DFT results

At the hybrid DFT (HSE06) level, CsVO3 (Pbcm) (on the r2SCAN structure) shows a theoretical band gap of 4.7 eV. Experimentally, it has an optical gap of 3.37 eV (powder, indirect, Tauc plot).
At the r²SCAN-L level, NbBr5 (P-1) shows a lattice constant a of 6.681 Å, a lattice constant b of 7.258 Å, a lattice constant c of 9.808 Å, a cell angle α of 109.21 degrees, a cell angle β of 90.91 degrees and a cell angle γ of 116.21 degrees.
At the r²SCAN+rVV10, corrected for spin-orbit coupling level, rhombohedral tetracesium lead hexabromide shows a theoretical least direct gap of 3.46 eV. When it is measured, the optical gap is 3.6 eV (powder, 295 K, diffuse reflectance).
At the PBE+D3 level, α-antimony tritelluride shows an elastic constant C33 of 50.2 GPa, an elastic constant C44 of 35.6 GPa and an elastic constant C66 of 31.5 GPa.
At the r²SCANh level, spinel iron(II) chromite shows a bulk modulus of 201 GPa. Experimentally, it has a bulk modulus of 203.3 GPa (chromite, spinel, single crystal, 298 K, adiabatic).
According to B3LYP, Cu₃SbSe₃ (Pnma, No. 62) (at the r²SCAN equilibrium geometry) has a theoretical band gap of 1.7 eV. Measurements on Cu3SbSe3 (Pnma) find a band gap of 0.95 eV (powder, 295 K, optical absorption edge).
At the B3LYP level, half-Heusler TiNiSn (F-43m) shows a volume of 18 Å³ per atom. Measurements on it find a volume of 17.44 Å³/atom (diffraction).
At the MS2 level, B2 zirconium cobalt (Pm3̄m, No. 221) shows a net magnetic moment of 0.5 μB per atom.
According to hybrid DFT (HSE06), CoF₂ (cobalt difluoride) (P4₂/mnm, No. 136) has a theoretical least direct gap of 5.05 eV.
According to DFT (PBEsol), tetragonal dimolybdenum nitride has a volume of 12 Å³ per atom. In the lab, it shows a volume of 11.76 Å³/atom (diffraction).
According to PBE+D3, hexagonal perovskite Ba₅Nb₄O₁₅ has a static dielectric constant of 78. Measurements on it find a static permittivity of 42 (powder, microwave dielectric resonator).
At the DFT (PBEsol) level, cubic calcium titanium oxide (Pm3̄m, No. 221) shows a volume of 11 Å³ per atom. When CaTiO3 (Pnma) is measured, the volume is 11.18 Å³/atom (diffraction).
At the DFT-LDA level, 211 MAX phase vanadium aluminum carbide shows a formation energy of -0.6 eV per atom. Measurements on it find a formation enthalpy of -188 kJ/mol, or -0.488 eV per atom (give or take 0.037, at 298 K, from a reaction's equilibrium temperature).
At the PET-OMATPES (a learned potential that was trained on r²SCAN), at its own relaxed structure and not DFT's level, AlSb (aluminum antimonide) shows a formation energy of -0.3 eV per atom. In the lab, it shows a formation enthalpy of -50.4 kJ/mol (298 K).
At the r²SCANh level, dwornikite (NiSO₄·H₂O) shows a spin moment of Ni of 1.73 μB.
According to revPBE+D3, matlockite-type barium fluoride chloride has a bulk modulus of 41 GPa. When BaClF (P4/nmm) is measured, the bulk modulus is 62 GPa.
According to DFT (r2SCAN), half-Heusler LiCdP has a formation energy of -0.6 eV per atom.
At the BLYP level, alpha-aluminium hydride shows a formation energy of -0.1 eV per atom. In the lab, it shows a formation enthalpy of -11.4 kJ/mol.
According to OFR2, NaMnF3 (Pnma) (remark: in its own antiferromagnetic order) has a net magnetic moment of 0.0 μB per atom.
At the DFT (r2SCAN) level, calcite calcium carbonate (R3̄c, No. 167) shows a static dielectric constant of 8. When it is measured, the static permittivity is 8 (calcite, typical rounded value, at MHz to GHz).
According to optB86b-vdW, bcc chromium metal has a lattice constant a of 2.839 Å. As measured, it has a = 2.88 Å (bcc, 298 K).
At the DFT-LDA level, scheelite-type barium molybdate shows an electronic permittivity of 3.79.
At the r²SCAN+rVV10 level, scheelite-type potassium periodate shows a theoretical least direct gap of 3.10 eV.
At the OFR2 level, sphalerite (zinc(II) sulfide) shows an isotropic shear modulus of 34.1 GPa, an isotropic Young's modulus of 89.2 GPa, an isotropic Poisson's ratio of 0.309, an elastic constant C11 of 105 GPa, an elastic constant C12 of 64.0 GPa and an elastic constant C13 of 64.0 GPa. Measurements on it find a shear modulus of 33 GPa (cubic, polycrystal, 293 K, isotropic average from single-crystal data), a Young's modulus of 74 GPa (polycrystal, standard CVD), a Poisson's ratio of 0.28 (multispectral grade), a C11 of 104 GPa (cubic, single crystal) and a C12 of 62.7 GPa (zinc blende).